DFT results

crystal  symmetry  theory  remark  result  expt.
Li4GeS4  Pnma  HSE06+D3  -  calculated energy gap 3.57 eV  band gap = 4.13 eV (orthorhombic)
CsCl-type LuIr  -  OFR2  -  Ir spin moment 0.00 μB  -
half-Heusler LiZnN  -  r²SCAN0  -  volume per atom 9.4 A^3/atom  volume = 9.67 Å³/atom (diffraction)
B11 TiAg  P4/nmm  revPBE+D3  -  formation energy from the elements -0.07 eV per atom  formation enthalpy = -3.199 kJ/mol, or -0.01658 eV/atom (powder, direct synthesis calorimetry)
cubic AlN  F-43m, No. 216  LDA  -  highest Γ-point phonon frequency including LO-TO splitting 902 cm-1; LO phonon frequency at Γ 902 cm-1  zone-centre LO phonon = 897 cm⁻¹ (zincblende)
rock salt CdO  -  AM05  the same as without the splitting, since it is a metal in AM05  highest Γ-point phonon frequency including LO-TO splitting 246 cm-1  zone-centre LO phonon = 65.5 meV
alpha-KYbW2O8  -  PBE  -  volume per atom 13.6 A^3/atom  -
α-TiPt  -  OFR2  -  net magnetic moment μ 0.00 μ_B/atom  -
TlTiO(PO4)  Pna21  HSE06  -  cell parameter a 12.985 Å; cell length b 6.514 Å; unit-cell parameter c 10.565 Å  a = 12.906, b = 6.468, c = 10.519 Å (293 K, diffraction, on the paper's own axes)
KTaO3  Pm-3m, No. 221  PBEsol  -  ε∞ 5.46  electronic permittivity = 4.592
Bi7O5F11  C2, No. 5  revTPSS  -  formation energy from the elements -2.04 eV per atom  -
δ-AuSn  P63/mmc  AM05  -  formation energy from the elements -0.20 eV per atom  formation enthalpy = -30.5 kJ/mol, or -0.158 eV per atom (at 273 K, by metal solution calorimetry)
pyrite CoS2  -  vdW-DF2  -  Co spin moment 0.98 μB  ordered moment = 0.85 μB (for Co, neutron diffraction)
Ag3PO4  P-43n, No. 218  r²SCAN+rVV10  -  volume per atom 13.4 A^3/atom  volume = 13.68 Å³/atom (diffraction)
Fe2(SeO3)3  P6_3/m, No. 176  r²SCAN  -  cohesive energy 4.14 eV per atom  -
LiSn2As2  R-3m, No. 166  PBE  -  cell parameter a 4.044 Å; unit-cell parameter c 25.561 Å  -
Zr5Ge3  P63/mcm  LDA  -  volume per atom 18.9 A^3/atom  -
Ba2GdNbO6  I4/m, No. 87  r²SCAN+D4  -  calculated minimum direct energy gap 3.45 eV  -
H3PO4  P2_1/c, No. 14  PBE0  -  cell parameter a 5.928 Å; cell length b 4.811 Å; unit-cell parameter c 12.483 Å; lattice angle β 96.73 degrees  -
MgIn2S4  Imma  vdW-DF2  -  cell parameter a 7.876 Å; cell length b 7.815 Å; unit-cell parameter c 11.029 Å  -
zinc blende BAs  -  PET-OMAD, Reuss's bound at 300 K, on a structure that the potential relaxed and DFT didn't  -  compression modulus 130 GPa  bulk modulus = 148 GPa (cubic)
A-type Ce2O3  -  r²SCAN+U  -  cell parameter a 3.877 Å; unit-cell parameter c 6.091 Å  a = 3.889, c = 6.054 Å (La2O3 type)
GaBr3  P2_1/c, No. 14  vdW-DF3-opt2  -  cell parameter a 8.814 Å; cell length b 5.492 Å; unit-cell parameter c 10.849 Å; lattice angle β 107.62 degrees  -
malayaite (CaSnSiO5)  -  B3LYP  of the electrons alone, at long wavelengths  refractive index n 1.76; Δn 0.0456  refractive index = 1.784 (malayaite, at 589 nm, single value given for biaxial mineral)